DFT results

CoNiGa2 [Pm] by PBEsol -> reflectance at 589 nm 41.92 %, refractive index at 589 nm 2.900, extinction coefficient at 589 nm 2.182, refractive index at 193 nm 1.506, extinction coefficient at 193 nm 2.649
AgPO$_3$ [R-3, No. 148] by PBEsol -> bulk modulus 145 GPa
W$_2$Nb$_2$CN$_2$ [Imm2, No. 44] by r2SCAN -> volume 11.6 Å³/atom
FeCrNa$_6$Si$_2$C$_2$O$_{14}$ [Pm, No. 6], sheared by +0.75% between the [010] and [100] axes by HSE06 (remark: not the ground state) -> magnetic moment 0.31 μB/atom
ordered In$_{0.2}$Al$_{0.8}$P$_{0.2}$Sb$_{0.8}$ [I-4, No. 82] by SevenNet-l3i5 (machine-learned potential) (remark: without LO-TO splitting) -> highest zone-center phonon 341 cm-1
K2NiF4-type Ca$_2$GeO$_4$ [I4/mmm, No. 139], uniaxially strained by +1.5% along [110] by HSE06 -> volume 11.8 Å³/atom [lab value: unstrained Ca2GeO4 (Pnma): volume = 14.46 Å³/atom (295 K, diffraction)]
MoW3S7Te [P3m1] by PBEsol+DMFT -> largest lasting moment of a d shell in the paramagnet 0.000 μB, largest instantaneous moment of a d shell 1.729 μB
Ba2Si3O8 [P21], +1.5% biaxial strain in the (001) plane, other dimensions held by r2SCAN -> static dielectric constant 9.4 [lab value: unstrained Ba2Si3O8 (P21/c): static permittivity = 8.2 (polycrystal, 98.6% dense, Hakki-Coleman resonator)]
ordered In$_{0.5}$Ga$_{0.5}$As [Pmm2, No. 25] by PBEsol+D3 -> density of states within about 0.2 eV of the Fermi level 0.355 states/eV per atom
ZnCu$_2$Ca$_2$O$_2$S$_2$ [I4/mmm, No. 139] by r2SCAN -> electron effective mass 0.26 m_e
V$_4$Hf$_3$N$_7$ [C2/m, No. 12] by PBEsol (remark: without LO-TO splitting) -> highest zone-center phonon 734 cm-1
Al$_2$In$_4$P$_3$As$_3$ [P3m1, No. 156] by GAM -> elastic constant C13 25.15 GPa, elastic constant C33 117.3 GPa, elastic constant C44 30.06 GPa, Poisson's ratio (Hill average) 0.241, Vickers hardness (empirical estimate) 5.191 GPa, longitudinal speed of sound in a polycrystal 4.795 km/s
AuCl$_3$ [P2$_1$/c, No. 14], (001) in-plane biaxial strain of +1%, no out-of-plane cell relaxation by GW (G0W0@r2SCAN) -> calculated band gap 3.69 eV
BaSrZn2Sn2 [P-3m1], -2.4% biaxial strain in the (0001) plane, other dimensions held by r2SCAN -> density of states within about 0.2 eV of the Fermi level 0.232 states/eV per atom, energy relative to the unstrained cell 14.53 meV/atom, mean in-plane stress, positive in tension -3.273 GPa
Pb$_2$Cu$_2$Dy [I4/mmm, No. 139] by PBEsol (remark: doubtful) -> formation energy -0.08 eV/atom
CF$_4$ phase II by HSE06+D3 (remark: doubtful: two programs disagree under rVV10) -> volume 13.4 Å³/atom [lab value: volume = 13.28 Å³/atom (diffraction)]
FeGeOS [P4/nmm] by r2SCAN (remark: doubtful: it includes the strain energy of another functional's geometry) -> formation energy -0.67 eV/atom
V2PdAg [P4/mmm] by HSEsol -> elastic constant C13 132.6 GPa, elastic constant C33 322.8 GPa, elastic constant C44 117.5 GPa, Poisson's ratio (Hill average) 0.313
ordered Ga$_{0.5}$Al$_{0.5}$Se [P-6m2, No. 187], (0001) in-plane biaxial strain of -3%, no out-of-plane cell relaxation by DD-r2SCANH -> onset of strong absorption (10 per μm) 3.919 eV, reflectance at 589 nm 20.64 %, refractive index at 589 nm 2.665, extinction coefficient at 589 nm 0.000, refractive index at 193 nm 2.696, extinction coefficient at 193 nm 2.164
Al$_2$SbBi [R-3m, No. 166] by PET-OMat-S (machine-learned potential) -> shear modulus (Hill average) 16.53 GPa, Young's modulus (Hill average) 45.13 GPa, elastic constant C11 79.25 GPa, elastic constant C12 38.07 GPa, elastic constant C13 49.79 GPa, elastic constant C33 68.09 GPa
isoferroplatinum (Pt$_3$Fe), under 7.5 GPa pressure by MEAM (force field) (remark: not the ground state) -> volume 13.8 Å³/atom [lab value: Pt3Fe (Pm-3m) at ambient pressure: volume = 14.42 Å³/atom (diffraction)]
NiPt$_2$Fe$_4$Mn [P2/m, No. 10], Pmmm configuration by PBEsol (remark: doubtful: it relaxed to a cell whose proportions differ from the given one's by over 8%) -> density of states within about 0.4 eV of the Fermi level 0.770 states/eV per atom, spin polarisation near the Fermi level -34.46 %, largest spin moment on one atom 2.924 μB
Ir$_3$Co [I4/mmm, No. 139], constrained to the CoPt$_3$ lattice by LDA -> magnetic moment 0.32 μB/atom
Ga$_3$AsTe$_3$ [R3m, No. 160], under 3 GPa pressure by PET-OMAD-S (machine-learned potential) -> volume 24.0 Å³/atom